When tetragonal Ag₂Si₂Sr (I4/mmm, no. 139) (-2% biaxial strain in the (001) plane) is calculated with PBEsol, the lattice parameter a is 4.253 Å, the lattice parameter c is 10.55 Å, the crystallographic density Dx is 6.256 g/cm^3, the mean nearest-neighbour (NN) spacing is 2.613 Å, the shortest Sr–neighbor distance in the first coordination shell is 3.226 Å and the maximum distance from Sr to its first-shell neighbors is 3.388 Å. In experiments on unstrained Ag2Si2Sr (I4/mmm), a = 4.383, c = 10.464 Å (X-ray powder diffraction). In experiments on unstrained Ag2Si2Sr (ThCr2Si2 type, I4/mmm), the density is 5.94 g/cm³ (X-ray density, X-ray diffraction). We ran LDA on Ba2CdGe2O7 (P-421m) and found that its directionally averaged hole effective mass (harmonic mean) is 2.918 mₑ.